Simulation summary

* SrIr<sub>3</sub>B<sub>2</sub> (P6/mmm, no. 191), in the BaIr<sub>3</sub>B<sub>2</sub> lattice: GGA-PBEsol (remark: without LO-TO splitting) highest-frequency Γ mode without LO–TO splitting 620 cm-1
* Ba<sub>2</sub>TlVO<sub>6</sub> (I4/m, no. 87): r²SCAN0+SOC (remark: doubtful) volume 14 Å³/atom
* stibnite-type Bi<sub>2</sub>S<sub>3</sub>, biaxial ε<sub>∥</sub> = +0.75%, (100) plane: HSE06+D3(BJ) theoretical bandgap energy 1.9 eV; vs experiment: unstrained Bi2S3 (orthorhombic, Pnma): band gap = 1.3 eV
* GaAl<sub>2</sub>As<sub>3</sub> (I-4m2, no. 119), -1% [001] uniaxial strain: PBE0 (remark: doubtful: the k-mesh, or the interpolation on it, may be too coarse) theoretical lowest direct bandgap 2.633 eV
* ZrAgGa<sub>2</sub> (P4/mmm, no. 123), P = 4.5 GPa: r2SCAN meta-GGA cell length a 4.158 Å, unit-cell parameter c 3.906 Å, ρ 8.326 g/cm³, avg. NN distance r<sub>NN</sub> 2.852 Å, shortest Ag–neighbor distance in the first coordination shell 2.852 Å, first-shell Ag bond distance (max.) 2.940 Å
* ZnCdGe2P3As (P1): GGA-PBEsol theoretical bandgap energy 0.7 eV
* Li<sub>2</sub>CuVS<sub>3</sub>Se (Cm, no. 8): HSE06 hybrid DFT volume 25 Å³/atom
* CsRb<sub>3</sub>I<sub>8</sub> (Cm, no. 8): optPBE-vdW formation energy from the elements -1.4 eV per atom